First-principles data

formula; symmetry; case; functional; remark; result; measured
rhombohedral Cd2HgZn2S5(11-20) slab; R3m; 8.1 Å thick film; Stillinger-Weber (force field); -; surface energy 0.9 J/m2; -
orthorhombic HfZrTi2O8(010) slab; Imm2; 10.1 Å thick film; DFT (PBE); -; surface energy 0.8 J/m2; -
SnSe2; I-42d; (110) surface, 10.2 Å film; r2SCAN+rVV10; doubtful: it includes the strain energy of another functional's geometry; surface energy 0.6 J/m2; -
fcc copper(001) slab; -; 14.3 Å thick film; BLYP; -; density of states within about 0.2 eV of the Fermi level 0.303 states/eV per atom; -
FeNiC2O6; R-3; -; CHGNet 0.3.0 (machine-learned potential); -; volume 10 Å³/atom; -
willemite-II silicon nitride; -; H_i[0], supercell of 28 atoms, under silicon-rich conditions; DFT (PBEsol); -; formation energy 2.9 eV; -
orthorhombic Ta2W3Mo(010) slab; Cmm2; 4.5 Å thick film; optB88-vdW; -; work function 4.8 eV; -
orthorhombic WMoGeSi3(010) slab; Amm2; 6.8 Å thick film; PW91; -; density of states within about 0.2 eV of the Fermi level 0.663 states/eV per atom; -
monoclinic TaSn3Se8; C2/m; -; DFT (LDA); doubtful; density of states within about 0.4 eV of the Fermi level 0.333 states/eV per atom; -
In3GaSe4; P1; -; PBE+D3(BJ); -; electron effective mass 0.18 m_e; -
orthorhombic Ag2GeS3; Cmc21; -; DFT (PBEsol); -; calculated smallest direct gap 0.569 eV; smallest direct gap 2.13 eV (powder, UV-vis diffuse reflectance)
monoclinic BiSb3Se3Te3; Cm; ultrathin sheet, 1L; DFT (LDA); -; electron affinity 4.8 eV; -
tetragonal AuTl2(101) slab; I4/mcm; 11.1 Å thick film; DFT (r2SCAN); -; density of states within about 0.2 eV of the Fermi level 0.349 states/eV per atom; -
rhombohedral sodium bismuth sulfide; R-3m; Se_S, 1-in-14 replacement; B3LYP; -; "calculated widest gap near the Fermi level 2.562 eV; calculated gap between filled and empty levels 2.562 eV"; NaBiS2 (alloy, Fm-3m): band gap 1.4 eV (nanostructure, optical absorption)
rhombohedral ScAlInGaO6; R3; -; SevenNet-l3i5 (machine-learned potential); -; "shear modulus (Hill average) 81.20 GPa; Young's modulus (Hill average) 212.3 GPa; elastic constant C11 313.6 GPa; elastic constant C12 146.2 GPa; elastic constant C13 112.9 GPa; elastic constant C33 287.3 GPa"; -
zinc selenide; -; thin film exposing the (11-20) face, around 8 angstroms thick, outermost selenium swapped out for sulfur; hybrid DFT (HSE06); -; calculated band gap 3.2 eV; -
tetragonal SrHfSb2Te2; P4mm; Hf_Sb[0], 24-atom cell, chemical potentials of the pure elements; PET-OMat-S (machine-learned potential); -; formation energy 0.0 eV; -
trigonal K2SnGeSb2; P3m1; Bi_Sn (site 1 of 2), 1-in-8 replacement; DFT (r2SCAN); -; substitution energy 0.7 eV; -
monoclinic Ti2CSi(100) slab; P21/m; 14.0 Å thick film; DFT (PBE); -; "mean distance to the nearest neighbour 2.199 Å; distance between the film's outermost nuclei 12.22 Å; shortest distance between two atoms 2.069 Å"; -
rhombohedral Sn4SiGe5; R3m; N_Ge (next to 3 Ge and 1 Sn), dopant: N, 6.67%; rev-vdW-DF2; -; density of states within about 0.4 eV of the Fermi level 0.224 states/eV per atom; -
orthorhombic Ru2Si(100) slab; Pnma; 5.2 Å thick film; DFT (PBEsol); -; density of states within about 0.2 eV of the Fermi level 1.058 states/eV per atom; -
hexagonal IrPtAu2(11-20) slab; P-6m2; 8.3 Å thick film; DFT (LDA); -; work function 5.4 eV; -
orthorhombic Zn2C; Pnnm; Co_Zn, 1-in-16 replacement; DFT (PBEsol); -; "lattice constant a 4.713 Å; lattice constant b 4.713 Å; lattice constant c 3.253 Å; mean distance from the doped site to its 3 nearest neighbours 1.905 Å; change in volume per atom -1.780 %"; -
ferroelectric orthorhombic hafnium oxide; -; -; revPBE; doubtful: it includes the strain energy of another functional's geometry; formation energy -3.3 eV/atom; HfO2 (monoclinic, P21/c): formation enthalpy -1144.7 kJ/mol, or -3.9547 eV/atom (298 K)
Ba5Ta2Nb2O15; P-3m1; -; DFT (PBEsol); -; volume 14 Å³/atom; -
1T-titanium diselenide; P-3m1; ultrathin sheet, 1L; optB88-vdW; -; density of states within about 0.2 eV of the Fermi level 0.254 states/eV per atom; -
TiGeSi; F222; (110) surface, 8.5 Å film; DFT (LDA); -; density of states within about 0.2 eV of the Fermi level 0.579 states/eV per atom; -
θ-alumina(100) slab; C2/m; 11.5 Å thick film; PBEsol+D3(BJ); -; ionization potential 7.1 eV; -
Sn3N4; P31c; neutral N vacancy (site 3 of 4), 28-atom cell; DFT (PBEsol); -; "mean outward shift of the defect site's first shell of neighbours -0.107 Å; largest shift of a host atom 0.113 Å"; -
ThCr2Si2-type BaZn2P2(100) slab; -; 7.9 Å thick film; AM05; -; electron affinity 3.3 eV; -
NaMnSb; P4/nmm; (100) surface, 10.8 Å film; DFT (PBEsol); not the ground state; surface energy 0.6 J/m2; -
monoclinic GeSi5N8; Pm; V_Si[0] (site 2 of 5), supercell of 28 atoms; DFT (PBE); -; "mean outward shift of the defect site's first shell of neighbours 0.082 Å; largest shift of a host atom 0.147 Å"; -